Computed values

crystal	symmetry	case	experiment	method	remark	result
β-Co	-	(111) face, film 16.0 angstroms in thickness	Co (Fm-3m): mean surface energy = 2.282 J/m² (high temperature, near melting point)	DFT-PBEsol	-	surface energy 2.46 J/m²
WSSe	R3m, #160	2D slab, 4L	WSSe (R3m): optical gap = 1.84 eV (film, 1 layer, photoluminescence band centre)	DFT-r2SCAN	doubtful: the gap is so narrow that the bands may be crossed or inverted	calculated band gap 0.10 eV
stishovite (SiO2)	-	(001) face, film 9.4 angstroms in thickness	SiO2 (amorphous): electron affinity = 0.9 eV (300 K, approximate)	DFT (LDA)	-	electron affinity 4.39 eV
Mg2Sc	P63/mmc, #194	substitutional Cd impurity at the Mg site (Cd_Mg), 1-in-16 replacement	-	DFT-r2SCAN	-	substitution energy -0.32 eV
Na3LiS4	P-6m2	(11-20) surface, 10.8 Å film	-	HSE06@PBE	-	calculated smallest direct gap 2.245 eV
monoclinic Li2ZrO3	C2/c	(010) surface, 13.6 Å film	-	DFT-r2SCAN	-	ionization energy 5.61 eV
Ta2Mo2CN	I-4m2	-	-	SevenNet-l3i5 (machine-learned potential)	-	elastic constant C44 64.32 GPa; Poisson's ratio (Hill average) 0.338; longitudinal speed of sound in a polycrystal 5.212 km/s; transverse speed of sound in a polycrystal 2.577 km/s; elastic Debye temperature 365.7 K
cubic CsSnBr3	Pm-3m, #221	-	a = 5.803 Å (cubic perovskite, 300 K, powder XRD)	DFT-r2SCAN	-	density 4.092 g/cm³; mean distance to the nearest neighbour 3.163 Å; lattice constant a 5.842 Å; mean distance from Br to its 2 nearest neighbours 2.921 Å